Within PBEsol+SOC, TaPt2Pd (Pmmn, No. 59) is found to have a D(E) averaged from about 0.2 eV below to about 0.2 eV above E_F of 0.454 states/eV per atom.
Hf4CN3 (C2/c) (+3% shear strain between [010] and [100]) was studied in PET-OMAD-S (machine-learned potential), where its E_strain equals 5.469 meV per atom and its shear stress component equals 4.949 GPa.
Within MACE-MPA-0 (machine-learned potential), Au2Pb5 (R-3m, No. 166) (remark: without LO-TO splitting) is found to have an ω_max(Γ) of 88 cm-1.
PbCdSe2 (P4/mmm, No. 123) was studied in hybrid DFT (HSE06) (remark: doubtful: it includes the strain energy of another functional's geometry), where its enthalpy of formation equals -0.55 eV/atom.
IrGe (P63mc, No. 186) was studied in DFT (LDA), where its volume equals 20.0 Å³ per atom. When IrGe (Pnma) is measured, the volume is 15.37 Å³/atom (diffraction).
Within hybrid DFT (HSE06), In2Al5P6As (R3m) (+1.5% biaxial strain in the (11-20) plane) is found to have a volume of 22.7 Å³ per atom.
PuNTe (P4/nmm, No. 129) was studied in MS0, where its theoretical VBM–CBM gap equals 0.00 eV.
ordered K2Cd0.5Zn0.5Sn (Cm, No. 8) was studied in DFT (r2SCAN), where its enthalpy of formation equals -0.27 eV/atom.
Rb2Ga2As2O (C2/m, No. 12) was studied in hybrid DFT (HSE06), where its crystal density equals 4.561 g/cm^3, its mean nearest-neighbour distance equals 2.401 Å, its length of lattice vector a equals 12.18 Å, its b-axis lattice constant equals 4.059 Å, its c-axis lattice parameter equals 8.121 Å and its β (conventional cell) equals 120.3 deg.
Within DFT (r2SCAN), HfNb2Sn (P21/m, No. 11) is found to have a volume of 20.2 Å³ per atom.
Li3MgRh4Zn4 (Cm, No. 8) was studied in PET-OMat-S (machine-learned potential), where its polycrystalline shear modulus in the Voigt-Reuss-Hill approximation equals 38.52 GPa, its VRH-averaged elastic modulus E equals 102.2 GPa, its Poisson's ratio (Hill) equals 0.327, its longitudinal acoustic velocity (polycrystalline average) equals 4.579 km/s, its transverse sound velocity v_t of the polycrystalline aggregate equals 2.320 km/s and its Debye temperature from elastic constants equals 322.1 K.
Within DFT-PBEsol, DyIrAl2 (Cmcm, No. 63) (at the lattice parameters of DyNiAl2) is found to have a D(E) averaged from about 0.2 eV below to about 0.2 eV above E_F of 2.208 states/eV per atom, an electron spin polarization in an energy window around E_F of -67.95 % and a largest single-site spin moment (m_max) of 4.755 Bohr magnetons.
Within DFT-PBEsol, ZrNi2As2 (I4/mmm) (on the lattice of ZrNi2P2) is found to have a reflectance at 589 nm of 54.21 %, an index of refraction at 589 nm of 2.951, an optical constant k at λ = 589 nm of 3.189, an index of refraction at 193 nm of 2.179 and an optical constant k at λ = 193 nm of 2.197.
Within mBEEF, LaLuTa2N4O2 (Fmm2) is found to have a strong-absorption edge at α = 10 × 10⁴ cm⁻¹ of 1.968 eV, a reflectance at 589 nm of 32.69 %, an index of refraction at 589 nm of 3.568, an optical constant k at λ = 589 nm of 0.581, an index of refraction at 193 nm of 2.184 and an optical constant k at λ = 193 nm of 1.233.
AgIrRh4Ni2Al8 (Imm2, No. 44) was studied in optB86b-vdW, where its theoretical VBM–CBM gap equals 0.00 eV.
TiGe (Cmmm) was studied in DFT (LDA), where its volume equals 15.1 Å³ per atom.
Within DFT (r2SCAN), Fe4Ni3Mn (Pmmm) (remark: doubtful) is found to have a lowest optical-branch frequency at the BZ center (negative for an imaginary mode) of 114.5 cm-1.
Within OFR2, La3Zn4Si2 (P-62m, No. 189) (at the lattice parameters of Sc3Zn4Si2) is found to have a D(E) averaged from about 0.2 eV below to about 0.2 eV above E_F of 0.450 states/eV per atom.
Within HSE06+D3, CaAu2GeS2Se2 (C2, No. 5) (biaxial ε_∥ = +1.2%, (100) plane) is found to have a CBM effective mass of 0.31 m_0.
Within DFT-PBEsol, C6H28N6S6Ge2 (P-1, No. 2) (remark: doubtful) is found to have a CBM effective mass of 2.43 m_0.
Within hybrid DFT (HSE06), C2H4N2NiO4 (P21/c, No. 14) (remark: not the ground state) is found to have a direction-averaged hole mass m_h (harmonic mean) of 4.474 m_0 and a largest single-site spin moment (m_max) of 1.752 Bohr magnetons.
Within DFT-PBEsol, InGa6N7 (R3) is found to have an enthalpy of formation of -0.48 eV/atom.
SrMg2Ag2 (I4/mmm, No. 139) was studied in hybrid DFT (HSE06), where its enthalpy of formation equals -0.21 eV/atom.
Within DFT-PBEsol, Cr2Pt2AgAu3 (Fmmm, No. 69) is found to have a volume of 15.7 Å³ per atom.
Co5Al4 (I4/mmm, No. 139) (-4.5% biaxial strain in (001), no Poisson relaxation) was studied in DFT-PBEsol, where its magnetization M equals 0.17 μ_B/atom.
Within vdW-DF-cx, LuAu2 (P6/mmm) (+3.6% uniaxial strain along [0001], other dimensions held) (remark: doubtful) is found to have an E_strain of 11.60 meV per atom.
Pd3Co4Ru (Cm, No. 8) was studied in DFT (r2SCAN), where its magnetization M equals 1.32 μ_B/atom.
Within hybrid DFT (HSE06), Pb2ZnSn3S6 (C2/m, No. 12) (at the lattice parameters of Pb2CdSn3S6) is found to have a strong-absorption edge at α = 10 × 10⁴ cm⁻¹ of 1.574 eV, a reflectance at 589 nm of 45.22 %, an index of refraction at 589 nm of 4.760, an optical constant k at λ = 589 nm of 1.258, an index of refraction at 193 nm of 1.032 and an optical constant k at λ = 193 nm of 2.047.
Within DFT (r2SCAN), copper aluminum disulfide (P42/m, No. 84) (at the lattice parameters of CuAlSe2) is found to have a Debye temperature from elastic constants of 180.5 K.
Within DFT-PBEsol, In3Al4P4Bi3 (R3m, No. 160) is found to have a volume of 26.2 Å³ per atom.
CaIr2In2 (I4/mmm, No. 139) (+1% [001] uniaxial strain) was studied in vdW-DF-C09, where its D(E) averaged from about 0.2 eV below to about 0.2 eV above E_F equals 0.462 states/eV per atom, its E_strain equals 0.490 meV per atom and its σ (uniaxial, tension positive) equals 0.820 GPa.
Rb2HgSe2 (C2/m, No. 12) was studied in PBEsol+D3 (remark: doubtful: it includes the strain energy of another functional's geometry), where its enthalpy of formation equals -0.82 eV/atom.